{"formula": "BN", "sg": "P-6m2, No. 187", "case": "+2% uniaxial deformation along [1-100]", "xc": "GFN1-xTB (tight binding)", "volume [Å³/atom]": 9, "expt.": "unstrained BN (F-43m): volume = 5.91 Å³/atom (diffraction)"}
{"formula": "C15 HfNi2", "sg": "Fd-3m", "xc": "DFT-LDA", "volume [Å³/atom]": 13, "expt.": "volume = 13.72 Å³/atom (diffraction)"}
{"formula": "SrMg3Ge8O20", "sg": "Pm", "xc": "MACE-MPA-0 (machine-learned potential)", "volume [Å³/atom]": 11}
{"formula": "CrS (chromium sulfide)", "sg": "P6_3/mmc, No. 194", "case": "+2.4% (0001) biaxial strain", "xc": "MACE-MPA-0 (machine-learned potential)", "volume [Å³/atom]": 15, "expt.": "unstrained CrS (P63/mmc): volume = 14.81 Å³/atom (diffraction)"}
{"formula": "Sc-Ir-Hf compound ScIr2Hf", "sg": "Fm-3m, No. 225", "xc": "optB88-vdW", "volume [Å³/atom]": 17}
{"formula": "Fe-Pt-Pd compound FePt4Pd4", "sg": "I4/mmm, No. 139", "xc": "EAM (force field)", "volume [Å³/atom]": 14}
{"formula": "Pt4VS3Se7", "sg": "P3m1, No. 156", "xc": "rev-vdW-DF2", "volume [Å³/atom]": 20}
{"formula": "Sn2PbSi5 (tin lead silicide)", "sg": "Cmm2, No. 35", "xc": "DFT (PBEsol)", "volume [Å³/atom]": 25}